DFT results

formula & space group & system & theory & volume [Å³ per atom] & experimental value \\
\hline
trigonal Be₆OTe₅ & P31m & - & r2SCAN & 19 & - \\
monoclinic GeSc₂Se₄ & C2/m & - & r2SCAN & 24 & - \\
orthorhombic Al₂NP & Pmc2₁ & under an applied pressure of 4 GPa & PBEsol & 14 & - \\
cubic Au₃In & Pm3̄m & - & SG4 & 18 & Au3In (Pmmn): volume = 17.98 Å³/atom (diffraction) \\
monoclinic RhS₂Te & C2/m & - & r²SCAN+SOC & 21 & - \\
hexagonal HgKPRb & P6₃mc & - & PBEsol & 30 & - \\
tetragonal AlGaN₄Sc₂ & P4/mmm & under an applied pressure of 7.5 GPa & PBEsol & 10 & - \\
tetragonal Fe₂MnNZn & P4/mmm & (110)-plane biaxial strain: +1% & HSE06 & 12 & - \\
tetragonal Pd₂Ta₃ & I4/mmm & - & r2SCAN & 17 & - \\
monoclinic AlInSe₃ & C2/m & under an applied pressure of 1.5 GPa & SevenNet-l3i5+D3(BJ) (machine-learned potential) & 24 & - \\
cubic niobium trialuminide (NbAl₃) & Pm3̄m & - & LDA & 15 & - \\
tetragonal GaInNi₂ & P4/mmm & - & vdW-DF2 & 15 & - \\
tetragonal In₄N₅Sc & I4̄m2 & - & MS0 & 16 & - \\
orthorhombic Al₂OS₇W₂ & Imm2 & - & AM05 & 18 & - \\
cubic AsCoZr & F4̄3m & (001)-plane biaxial strain: -2.4% & SCAN0 & 15 & - \\
trigonal Ga₇InS₂Se₆ & P3m1 & +1% [112̄0] uniaxial strain & rVV10 & 26 & - \\